Calculations on tetradymite-type Sb₂SeTe₂ with GW (G₀W₀@r2SCAN) (remark: doubtful) yield a computed largest energy gap near the Fermi level of 0.210 eV and a computed HOMO-LUMO gap of 0.210 eV. Measurements on it find a band gap of 0.34 eV (296 K, optical transmission).
Calculations on the point defect Ag_Ca (6-fold site) in calcium orthotellurate (Ca₃TeO₆) (P2₁/c) (on 1 of 12 sublattice sites) with DFT-HSE06 yield a computed largest energy gap near the Fermi level of 2.789 eV, a computed HOMO-LUMO gap of 1.606 eV, a net spin magnetic moment per cell of 1 μB and a highest spin magnetic moment among all atomic sites of 0.514 μB.
Calculations on the point defect As_P (7-fold site) in Na₆WP₄ (P6₃mc) (on 1 of 16 sublattice sites) with DFT-HSE06 yield a computed largest energy gap near the Fermi level of 1.849 eV and a computed HOMO-LUMO gap of 1.849 eV.
Calculations on Sn₂TeS₆ (P3̄1m) with r2SCAN+D3(BJ) yield a computed largest energy gap near the Fermi level of 0.975 eV and a computed HOMO-LUMO gap of 0.975 eV.
With LC-ωPBE, we obtain for the point defect Sn_Sb in Ba₃Sb₂P (P6̄2m) (25% Sn doping) (remark: doubtful: the run may have ended in a false, metastable or unconverged electronic or spin state) a computed largest energy gap near the Fermi level of 0.841 eV and a computed HOMO-LUMO gap of 0.000 eV.
Calculations on the point defect Ru_Tc in technetium trichloride (TcCl₃) (R3̄m) (on 1 of 6 sublattice sites) with HSE06+D3(BJ) (remark: doubtful: the cells may be in different spin or electronic states, so their differences needn't come from the stated change) yield a computed largest energy gap near the Fermi level of 1.653 eV, a computed HOMO-LUMO gap of 1.653 eV and a highest spin magnetic moment among all atomic sites of 1.299 μB.
With DD-PBE0, we obtain for a neutral O vacancy (site 3 of 4) in ScAgV2O7 (C2) (33-atom cell) (remark: doubtful) a computed largest energy gap near the Fermi level of 1.893 eV.
Calculations on Se substituting for P (site 2 of 5) in InAl4P5 (Cm) (10% Se) with DFT-PBEsol yield a computed largest energy gap near the Fermi level of 1.442 eV and a computed HOMO-LUMO gap of 0.000 eV.
Calculations on the point defect Cl_F (site 2 of 3) in chromium pentafluoride (CrF₅) (C2/c) (on 1 of 30 sublattice sites) with DFT-HSE06 (remark: doubtful) yield a computed largest energy gap near the Fermi level of 1.492 eV.
With DFT-PBEsol, we obtain for the point defect Br_O (6-fold site) in antiferrodistortive strontium titanium oxide (on 1 of 24 sublattice sites) a computed largest energy gap near the Fermi level of 1.922 eV and a computed HOMO-LUMO gap of 0.000 eV. In experiments on undoped SrTiO3 (perovskite, I4/mcm), the band gap is 3.22 eV (single crystal, 8 K, photoluminescence).
With WC, we obtain for the point defect S_Cl in Sr₂CN₂ClBr (Cm) (on 1 of 6 sublattice sites) a computed largest energy gap near the Fermi level of 3.639 eV and a computed HOMO-LUMO gap of 0.254 eV.
Calculations on Pb substituting for Ga (site 4 of 5) in In3Ga5Se8 (P3m1) (1 in 15) with r2SCAN+D3(BJ) (remark: doubtful) yield a computed largest energy gap near the Fermi level of 0.384 eV.
Calculations on the point defect Al_Mg in MgZrN₂ (Pnma) (on 1 of 8 sublattice sites) with DFT-HSE06 yield a computed largest energy gap near the Fermi level of 2.168 eV and a computed HOMO-LUMO gap of 0.000 eV.
Calculations on the point defect V_O⁰ (site 6 of 6) in Lu₄Zr₃O₁₂ (P1̄) (38 atoms/cell) with PBE0 yield a computed largest energy gap near the Fermi level of 3.682 eV and a computed HOMO-LUMO gap of 2.733 eV.
Calculations on the point defect As_S (site 2 of 2) in ZnIn₂S₂Se₂ (P1) (on 1 of 10 sublattice sites) with r2SCAN+D3(BJ)-ATM yield a computed largest energy gap near the Fermi level of 0.867 eV and a computed HOMO-LUMO gap of 0.867 eV.
With vdW-DF-C09, we obtain for SrSiV₂O₈ (P3̄) a computed largest energy gap near the Fermi level of 3.009 eV and a computed HOMO-LUMO gap of 3.009 eV.
With DFT-PBEsol, we obtain for Nb substituting for Cr in Ag2Cr2O7 (C2/m) (1 in 6) (remark: doubtful: the cells may be in different spin or electronic states, so their differences needn't come from the stated change) a computed largest energy gap near the Fermi level of 0.762 eV and a computed HOMO-LUMO gap of 0.000 eV.
Calculations on the point defect In_Ca in CaBiO₂I (I4mm) (on 1 of 5 sublattice sites) with DFT-HSE06 yield a computed largest energy gap near the Fermi level of 1.603 eV, a computed HOMO-LUMO gap of 0.770 eV, a net spin magnetic moment per cell of 1 μB and a highest spin magnetic moment among all atomic sites of 0.202 μB.
Calculations on Ga₄P₃As (P222₁) with mBEEF yield a computed largest energy gap near the Fermi level of 1.927 eV and a computed HOMO-LUMO gap of 1.927 eV. Experiment gives GaP0.75As0.25 (alloy, F-43m) a band gap of 2.12 eV (300 K, indirect, single-crystal epitaxial film, optical measurement).
Calculations on Lu substituting for Ba (8-fold site) in Ba3In2O6 (I4/mmm) (1 in 9) with MS2 yield a computed largest energy gap near the Fermi level of 0.990 eV and a computed HOMO-LUMO gap of 0.000 eV. In the lab, undoped Ba3In2O6 (tetragonal, I4/mmm) shows a band gap of 2.8 eV (powder).
With DFT-HSE06, we obtain for a neutral Te-on-Zn antisite (site 1 of 3) in Cd3Zn3S4Te2 (Cm) (36-atom cell) a computed largest energy gap near the Fermi level of 1.298 eV and a computed HOMO-LUMO gap of 1.298 eV.
With DFT-HSE06, we obtain for Zn substituting for Sn in rutile SnO2 (P42/mnm) (1 in 8) a computed largest energy gap near the Fermi level of 2.206 eV, a computed HOMO-LUMO gap of 0.157 eV, a net spin magnetic moment per cell of 2 μB and a highest spin magnetic moment among all atomic sites of 0.290 μB. In experiments on undoped SnO2 (P42/mnm), the band gap is 3.6 eV (bulk).
With DFT-HSE06, we obtain for CsCdN₃O₆ (R3) a computed largest energy gap near the Fermi level of 4.316 eV and a computed HOMO-LUMO gap of 4.316 eV.
With DFT-HSE06, we obtain for Fe₃Nb₃SO₁₁ (P1) (closely spaced dopants) (remark: not the ground state) a computed largest energy gap near the Fermi level of 0.789 eV, a computed HOMO-LUMO gap of 0.563 eV, a net spin magnetic moment per cell of 28 μB and a highest spin magnetic moment among all atomic sites of 4.074 μB.
With DFT-HSE06, we obtain for the point defect Y_Lu (site 3 of 4) in Sr₃Lu₄O₉ (R3) (on 1 of 8 sublattice sites) a computed largest energy gap near the Fermi level of 5.016 eV and a computed HOMO-LUMO gap of 5.016 eV.
Calculations on InGaAlSb₃ (P3m1) with DFT-HSE06 yield a computed largest energy gap near the Fermi level of 0.559 eV and a computed HOMO-LUMO gap of 0.559 eV.
With DFT-r2SCAN, we obtain for Mg2Si2P3As (C2) a computed largest energy gap near the Fermi level of 1.573 eV and a computed HOMO-LUMO gap of 1.573 eV.
Calculations on Bi substituting for Se in a sheet of Sn2S3Se (1 in 6) with DFT-HSE06 yield a computed largest energy gap near the Fermi level of 0.770 eV, a computed HOMO-LUMO gap of 0.770 eV, a net spin magnetic moment per cell of 1 μB and a highest spin magnetic moment among all atomic sites of 0.289 μB.
With r2SCAN-L, we obtain for a neutral Cd vacancy (site 2 of 3) in Cd3Hg2ZnS6 (P3m1) (48-atom cell) a computed largest energy gap near the Fermi level of 0.746 eV and a computed HOMO-LUMO gap of 0.000 eV.
Calculations on the point defect Si_P (site 1 of 2) in sodium yttrium pyrophosphate (NaYP₂O₇) (P2₁) (on 1 of 8 sublattice sites) with DFT-HSE06 yield a computed largest energy gap near the Fermi level of 5.034 eV, a computed HOMO-LUMO gap of 1.973 eV, a net spin magnetic moment per cell of 1 μB and a highest spin magnetic moment among all atomic sites of 0.445 μB.
Calculations on the point defect As_Se (site 2 of 3) in Cd₈SSe₃Te₄ (P3m1) (on 1 of 9 sublattice sites) with DFT-HSE06 yield a computed largest energy gap near the Fermi level of 0.919 eV and a computed HOMO-LUMO gap of 0.000 eV.
Calculations on the point defect V_S⁰ (site 2 of 2) in La₅AgS₈ (I4̄) (28 atoms/cell) with optB88-vdW yield a computed largest energy gap near the Fermi level of 1.059 eV and a computed HOMO-LUMO gap of 1.059 eV.